{"compound": "rhombohedral CaMgSe₂", "space_group": "R-3m", "method": "hybrid DFT (HSE06)", "electron effective mass [m_e]": 0.40}
{"compound": "InGa3N4", "space_group": "R3m", "system": "+2.25% shear strain between [1-100] and [11-20]", "method": "hybrid DFT (HSE06)", "calculated smallest direct gap [eV]": 1.694, "energy relative to the unstrained cell [meV/atom]": 2.084, "shear stress [GPa]": 2.399, "experimental value": "In0.25Ga0.75N (alloy, wurtzite, P63mc): band gap 2.71 eV (film, spectroscopic ellipsometry)"}